DFT results

GGA-PBEsol gives TlGaTe2 (space group I4/mcm, #140) (-3% strain applied along the [001] axis) a volume of 29.1 Å³/atom. When unstrained TlGaTe2 (I4/mcm) is measured, the volume is 30.48 Å³/atom (diffraction).
r²SCAN+D3(BJ) gives In3As2Sb (space group P3m1, #156) a volume of 30.1 Å³/atom.
PET-OMAD-S (machine-learned potential) predicts that ZrTi6N7 (space group C2/m, #12) (+0.8% (001) biaxial strain) has a volume of 9.8 Å³/atom.
GGA-PBE predicts that GaAl2N3 (space group P3m1, #156) (+3% (0001) biaxial strain) has a volume of 11.6 Å³/atom.
optB88-vdW predicts that Ti5Nb (space group Pmmm, #47) (+1.2% (010) biaxial strain) has a volume of 17.3 Å³/atom.
r²SCAN gives TaAlW5Mo (space group R3m, #160) a volume of 16.0 Å³/atom.
PET-OMat-S (machine-learned potential) gives Pt2GeSi (space group P2_1/m, #11) (+1.5% (010) biaxial strain) a volume of 16.3 Å³/atom.
PET-OMat-S+D3(BJ) (machine-learned potential) gives CsRbSn2Br6 (space group P4/mmm, #123) a volume of 39.2 Å³/atom.
GGA-PBEsol predicts that BaAu2Se2 (space group I4/mmm, #139) has a volume of 23.4 Å³/atom.
revPBE predicts that TaW2 (space group I4/mmm, #139) has a volume of 16.9 Å³/atom.
r²SCAN predicts that TiNb4VN6 (space group Pmm2) (at 12 GPa) has a volume of 9.9 Å³/atom.
GGA-PBEsol predicts that Ga2InAsSb2 (space group P3m1, #156) has a volume of 28.6 Å³/atom.
GGA-PBE gives Ni2GeSi (space group Pmn2_1, #31) a volume of 13.0 Å³/atom.
GGA-PBEsol gives Sr2NbZrO6 (space group P4/mmm, #123) a volume of 13.5 Å³/atom.
GGA-PBEsol gives ZrGeSiO6 (space group P2, #3) a volume of 18.4 Å³/atom.
GFN1-xTB (tight binding) gives In3AlN4 (space group Cm) (+1.5% biaxial strain in the (001) plane) a volume of 16.3 Å³/atom.